Cu2SiSe3 in Cm by r2SCAN meta-GGA -> V/N 20.7 Å3/atom
chalcopyrite CuGaSe2 by r2SCAN meta-GGA -> V/N 21.8 Å3/atom; vs experiment: volume 21.76 Å³/atom (293 K, diffraction)
Cd2SePo in I-42d by r2SCAN-L -> V/N 33.7 Å3/atom
Au4Cu5Zn in C2/m by PET-OMat-S (machine-learned potential) -> V/N 14.6 Å3/atom
CsHg2TlTeSe3 in P1 by r2SCAN meta-GGA -> V/N 37.2 Å3/atom
CsKNa2Te2 in P-3m1 by HSE06 hybrid DFT -> V/N 37.9 Å3/atom
Ca2PtAu in Amm2 by DFT (PBEsol) -> V/N 23.2 Å3/atom
AgAu2Sn in Cmc2_1 by HSE12s (remark: doubtful: it relaxed to a cell whose proportions differ from the given one's by over 8%) -> V/N 19.8 Å3/atom